Crystal, Symmetry, Functional, Remark, Result, lab value
helvine (Mn₄Be₃Si₃O₁₂S), -, DFT (PBEsol), not the ground state, VRH Poisson's ratio 0.342; longitudinal sound velocity vl (polycrystalline) 7.431 km/s; S-wave velocity of the polycrystalline material 3.641 km/s; θD from elastic constants 528.9 K, -
Mo₃Sb, Pm3̄n, SevenNet-0 (machine-learned potential), -, VRH Poisson's ratio 0.369; longitudinal sound velocity vl (polycrystalline) 5.281 km/s; S-wave velocity of the polycrystalline material 2.409 km/s; θD from elastic constants 316.1 K, -
FeCo₂Ge, Pm3̄m, PET-OMat-S (machine-learned potential), -, VRH Poisson's ratio 0.320; longitudinal sound velocity vl (polycrystalline) 5.427 km/s; S-wave velocity of the polycrystalline material 2.793 km/s; θD from elastic constants 407.9 K, -
BiRu₂Sc, Fm3̄m, DFT (PBEsol), -, VRH Poisson's ratio 0.278; longitudinal sound velocity vl (polycrystalline) 5.133 km/s; S-wave velocity of the polycrystalline material 2.846 km/s; θD from elastic constants 370.1 K, -
NiMn₂Pt₆Fe₃, C2/m, DFT (r2SCAN), not the ground state, VRH Poisson's ratio 0.321; longitudinal sound velocity vl (polycrystalline) 4.634 km/s; S-wave velocity of the polycrystalline material 2.379 km/s; θD from elastic constants 327.5 K, -
Ga₄RhLaGe₂, P4/mmm, DFT (PBEsol), doubtful, VRH Poisson's ratio 0.355; S-wave velocity of the polycrystalline material 2.021 km/s; θD from elastic constants 255.3 K, -
elemental tantalum (Ta), Im3̄m, hybrid DFT (HSE06), -, VRH Poisson's ratio 0.354; longitudinal sound velocity vl (polycrystalline) 4.179 km/s; S-wave velocity of the polycrystalline material 1.984 km/s; θD from elastic constants 253.3 K, "Poisson's ratio 0.342 (bcc), longitudinal speed of sound 4.16 km/s (polycrystal), transverse speed of sound 2.066 km/s (cubic, 0 K), Debye temperature 247 K (bcc, 0 K)"
Co₅Se₈, F4̄3m, DFT (PBEsol), -, VRH Poisson's ratio 0.301; longitudinal sound velocity vl (polycrystalline) 4.144 km/s; S-wave velocity of the polycrystalline material 2.212 km/s; θD from elastic constants 284.1 K, -
VNbRbCsN₄, F4̄3m, BEEF-vdW, -, VRH Poisson's ratio 0.338; longitudinal sound velocity vl (polycrystalline) 5.787 km/s; S-wave velocity of the polycrystalline material 2.860 km/s; θD from elastic constants 350.7 K, -
Cu₅Sc, F4̄3m, hybrid DFT (HSE06), -, VRH Poisson's ratio 0.343, -
Cr₅MgSe₈, F4̄3m, SevenNet-0 (machine-learned potential), -, VRH Poisson's ratio 0.358; longitudinal sound velocity vl (polycrystalline) 4.308 km/s; S-wave velocity of the polycrystalline material 2.029 km/s; θD from elastic constants 242.8 K, -
Y2Co2In, C2/c, DFT (PBEsol), -, VRH Poisson's ratio 0.327; longitudinal sound velocity vl (polycrystalline) 4.532 km/s; S-wave velocity of the polycrystalline material 2.298 km/s; θD from elastic constants 286.7 K, -
Zn₄Ge₄TeSe₃, P3m1, hybrid DFT (HSE06), -, "VRH Poisson's ratio 0.261; longitudinal sound velocity vl (polycrystalline) 2.336 km/s; S-wave velocity of the polycrystalline material 1.329 km/s; θD from elastic constants 152.1 K; near-Fermi-level density of states (DOS, window half-width ≈ 0.4 eV) 0.278 states/eV per atom", -
TiScSr₂O₆, Fm3̄m, MACE-MPA-0 (machine-learned potential), -, VRH Poisson's ratio 0.302; longitudinal sound velocity vl (polycrystalline) 7.166 km/s; S-wave velocity of the polycrystalline material 3.813 km/s; θD from elastic constants 537.4 K, -
CrZrV₂N₄, Pmmm, DFT (PBEsol), doubtful, VRH Poisson's ratio 0.273; longitudinal sound velocity vl (polycrystalline) 8.335 km/s; S-wave velocity of the polycrystalline material 4.660 km/s; θD from elastic constants 731.8 K, -
Co₂Cr₂VNb₃, I4mm, DFT (r2SCAN), -, VRH Poisson's ratio 0.379; longitudinal sound velocity vl (polycrystalline) 5.981 km/s; S-wave velocity of the polycrystalline material 2.637 km/s; θD from elastic constants 369.9 K, -